First-principles data

compound  symmetry  system  method  remark  result  lab value
CuCrS₂ (copper chromium disulfide)  R3m, no. 160  neutral S on the Cu site, 28 atoms/cell  optB88-vdW  -  net spin magnetisation per cell 20 μ_B; maximum atom-resolved spin moment 2.750 μ_B  -
(110) InAlN₂ surface  I-42d, no. 122  d_slab = 5.0 Å  PBE  -  E_vac − E_VBM 4.98 eV  -
Ag₂Ga₂Se₃S  C2, no. 5  -  PBEsol  -  formation energy from the elements -0.44 eV per atom  -
NbSe₂ (niobium diselenide)  -  P incorporated on the Se sublattice in a sheet, in-plane strain ε_xx = ε_yy = +0.5%, 7.14% P  PBEsol  -  thickness t measured between outermost atomic centres 3.428 Å; mean dopant-site bond length (CN = 3) 2.410 Å; relative change in area per atom 0.000 %  -
(010) YSc₂In₂N₅ surface  Imm2, no. 44  d_slab = 9.4 Å  PBE  -  E_vac − E_VBM 3.91 eV  -
(110) CrFeCoZn surface  F-43m, no. 216  d_slab = 8.2 Å  LDA  doubtful  net spin moment 0.95 μB/atom  -
ZrSnS2Se2  -  neutral S-on-Se antisite in a sheet, 36-atom cell  PBE  -  work function Φ 6.23 eV  -
Ga₂PAs  P-4m2, no. 115  -  LDA  doubtful: it includes the strain energy of another functional's geometry  formation energy from the elements -0.34 eV per atom  -
vulcanite (CuTe)  Pmmn  -  r2SCAN+D4  -  DOS within ~0.2 eV of E_F 0.326 states/eV per atom; average band velocity magnitude at E_F 7.324 10⁵ m/s  -
TaMoS4  -  P substituting for S (next to 1 Mo and 2 Ta) in a sheet, 12.5% P  PBE  -  thickness t measured between outermost atomic centres 3.203 Å; mean dopant-site bond length (CN = 3) 2.451 Å; relative change in area per atom 0.192 %  -
C15 ZrV₂  Fd-3m, no. 227  -  RPBE  doubtful  DOS within ~0.4 eV of E_F 1.827 states/eV per atom  -
alpha-MgH2  P42/mnm  (100) surface, 9.0 Å film  HSE06@PBE  -  calculated direct band gap 4.876 eV  -
MgZnO₂  R-3m, no. 166  F incorporated on the O sublattice, substituted fraction x = 1/14  PBEsol  -  lattice constant a 3.033 Å; c-axis length 14.79 Å; mean dopant-site bond length (CN = 6) 2.257 Å; ΔV_atom/V_atom 3.019 %  -
zinc-blende CuCl  F-43m  S substituting for Cl, 1 in 16  PBEsol  -  calculated largest gap near E_F 0.957 eV; calculated ε(lowest unoccupied) − ε(highest occupied) 0.000 eV  undoped CuCl (γ, F-43m): band gap 3.39 eV
InAs (indium arsenide)  -  (110) slab, thickness t ≈ 13 Å  HSE06@PBE  -  E_vac − E_VBM 5.19 eV  -
(0001) covellite copper(II) sulfide surface  -  d_slab = 5.4 Å  PBE  -  DOS within ~0.2 eV of E_F 0.541 states/eV per atom  -
C14 TaCr₂  -  -  r2SCAN  -  formation energy from the elements 0.07 eV per atom  TaCr2 (Fd-3m): formation enthalpy -27 kJ/mol (at 298 K, from earlier thermochemical measurements)
Cs2TiBrICl4  I4mm  -  LDA  -  formation energy from the elements -1.95 eV per atom  -
Al2SeS  -  neutral Al-on-Se antisite in a sheet, 36-atom cell, from the pure elements  PET-OMat-S (machine-learned potential)  -  defect formation enthalpy ΔH_f 3.76 eV  -
Sc3InN4  P4/mmm  (110) surface, 11.3 Å film  PBE  -  E_vac − E_VBM 3.93 eV  -
Li4Zn4AsP3  P-43m  C substituting for As, 1 in 4  PET-OMAD-S+D3(BJ) (machine-learned potential)  -  substitution energy E_sub 2.96 eV  -
CrCl₃ (chromium(III) chloride)  -  2D form  HSE06  -  E_vac − E_VBM 8.23 eV  -
In₃P₂As  I-4m2, no. 119  neutral vacancy on the As sublattice, 30 atoms/cell  PBE  -  avg. 1NN radial relaxation around the defect (+ outward, − inward) -0.335 Å; maximum host-atom displacement 0.404 Å  -
Mg₂Zn₃O₅  Imm2, no. 44  N incorporated on the O sublattice (site 3 of 3), 20% N doping  PBE  -  lattice constant a 3.200 Å; unit-cell parameter b 16.20 Å; c-axis length 4.781 Å; mean dopant-site bond length (CN = 4) 2.036 Å; ΔV_atom/V_atom 1.080 %  -